PbCu3V2O8Cl2 (Ibam): calculated and measured properties

### Density
| source | value | notes |
|---|---|---|
| r2SCAN | 5.03 g/cm³ | calculated |
| r2SCAN+U | 4.99 g/cm³ | calculated |
| expt. | 4.97 g/cm³ | leningradite, single crystal, calculated from X-ray cell |
| expt. | 4.81 g/cm³ | leningradite, single crystal, measured specific gravity |

### Volume
| source | value | notes |
|---|---|---|
| r2SCAN+U | 14.53 Å³/atom | calculated |
| r2SCAN | 14.43 Å³/atom | calculated |
| expt. | 14.53 Å³/atom | diffraction |